Calculated properties

With GW (G0W0@PBE), we obtain for cubic SrTiO$_{3}$ (+1.5% biaxial strain in the (111) plane, other dimensions held) a calculated smallest direct gap of 3.499 eV. Experimentally, unstrained SrTiO3 (perovskite, Pm-3m) has a smallest direct gap of 3.75 eV (ellipsometry).
Calculations on H$_{4}$MgZnO$_{4}$ [C2/m, #12] with HSE06@PBE yield a calculated smallest direct gap of 5.370 eV.
Calculations on AlAsO4 [I-4] (-1% uniaxial strain along [001]) with PBE+D3 yield a calculated smallest direct gap of 4.585 eV.
Calculations on GeSiO$_{4}$ [P$\bar{4}$2$_{1}$m, #113] with rSCAN yield a calculated smallest direct gap of 3.715 eV.
With HSE06@PBE, we obtain for MgB2ZrO6 [R-3] a calculated smallest direct gap of 6.476 eV.
With GLLB-SC, we obtain for alpha-quartz SiO$_{2}$ (+1% biaxial strain in the (0001) plane) a calculated smallest direct gap of 9.894 eV. Experimentally, unstrained SiO2 (P42/mnm) has an optical gap of 8.75 eV (single crystal, 290 K, optical absorption threshold).
With PBEsol, we obtain for zircon (ZrSiO$_{4}$) (+1% biaxial strain in the (100) plane) a calculated smallest direct gap of 4.893 eV.
With HSEsol, we obtain for a two-dimensional structure of WSe$_{2}$ a calculated smallest direct gap of 2.055 eV.
Calculations on SrCaF$_{4}$ [P4/mmm, #123] with GW (G0W0@PBE) yield a calculated smallest direct gap of 10.31 eV.
Calculations on Zn$_{2}$SnSiO$_{6}$ [R3, #146] with PBE yield a calculated smallest direct gap of 2.283 eV.
Calculations on W$_{3}$MoS$_{5}$Se$_{3}$ [Pm, #6] (at 8 GPa) with PBE0@PBE yield a calculated smallest direct gap of 2.202 eV.
Calculations on H$_{2}$CdO$_{2}$ [P$\bar{3}$m1, #164] (-0.5% uniaxial strain along [0001]) with HSE06@PBE yield a calculated smallest direct gap of 3.653 eV.
Calculations on Ga$_{2}$PN [P$\bar{4}$m2, #115] (at 4 GPa) with HSE06+D3(BJ)-ATM yield a calculated smallest direct gap of 0.346 eV.
With HSE06@PBE, we obtain for Zr$_{2}$SiGeO$_{8}$ [Pmmm, #47] (-0.5% biaxial strain in the (010) plane) a calculated smallest direct gap of 3.393 eV.
With GW (G0W0@PBE), we obtain for HfPtS$_{2}$Se$_{2}$ [P$\bar{3}$m1, #164] a calculated smallest direct gap of 1.478 eV.
Calculations on In$_{2}$Ga$_{4}$ScAlO$_{12}$ [P1, #1] with HSEsol yield a calculated smallest direct gap of 3.800 eV.
Calculations on Bi2LuAlO6 [R3] with PBE yield a calculated smallest direct gap of 3.150 eV.
With HSE06@PBE, we obtain for Pb$_{2}$ZrHfO$_{6}$ [P4/mmm, #123] a calculated smallest direct gap of 3.511 eV.
With MS2, we obtain for Sc$_{2}$InGaO$_{6}$ [P$\bar{6}$m2, #187] a calculated smallest direct gap of 2.612 eV.
With HSE06, we obtain for double perovskite Cs2NaScCl6 [Fm-3m] a calculated smallest direct gap of 5.646 eV.
Calculations on Al$_{4}$Sb$_{3}$P [P$\bar{4}$3m, #215] (+3% uniaxial strain along [111], other dimensions held) with GW (G0W0@PBE) yield a calculated smallest direct gap of 1.352 eV.
Calculations on PbSi$_{9}$ [I$\bar{4}$m2, #119] with LDA (remark: doubtful: the gap is so narrow that the bands may be crossed or inverted) yield a calculated smallest direct gap of 0.089 eV.
With HSE06, we obtain for a two-dimensional structure of ZrSnS$_{4}$ (on the lattice of ZrSnSe4) a calculated smallest direct gap of 1.621 eV.
With revPBE, we obtain for GaAlN2 [P3m1] a calculated smallest direct gap of 2.606 eV.
With PBEsol+U, we obtain for Mg$_{3}$CdZn$_{2}$O$_{6}$ [Cm, #8] a calculated smallest direct gap of 1.662 eV.
Calculations on GeWO$_{5}$ [I4mm, #107] with LDA yield a calculated smallest direct gap of 2.041 eV.
Calculations on tetragonal KNbO$_{3}$ (+2.4% uniaxial strain along [100], other dimensions held) with GW (G0W0@LDA) yield a calculated smallest direct gap of 3.616 eV.
Calculations on GeSiS$_{2}$Se$_{2}$ [C2, #5] (+1% uniaxial strain along [001], other dimensions held) with GW (G0W0@PBEsol) yield a calculated smallest direct gap of 2.969 eV.
Calculations on Cs$_{2}$PbSnCl$_{6}$ [P4/mmm, #123] with HSE06@PBE (remark: doubtful: differences from other cells or methods may come from unequal k-meshes, smearings or other settings) yield a calculated smallest direct gap of 1.996 eV.
Calculations on SrTi$_{2}$SnO$_{6}$ [P4/mmm, #123] with HSE06 yield a calculated smallest direct gap of 2.661 eV.
Calculations on Li$_{2}$TaNbO$_{6}$ [Amm2, #38] with rSCAN yield a calculated smallest direct gap of 3.918 eV.
Calculations on 2H-WS2 [P63/mmc] with GFN1-xTB (tight binding) yield a calculated smallest direct gap of 2.151 eV. Experiment gives it a smallest direct gap of 2.0 eV (300 K, A exciton transition energy, exciton binding not added).